First-principles data

As measured, MgCu2 (Fd-3m) at ambient pressure has a volume of 14.42 Å³/atom (diffraction).
Q: What does PBEsol give for cubic Laves phase MgCu2 (at 15 GPa)?
A: The volume is 12.5 Å³/atom.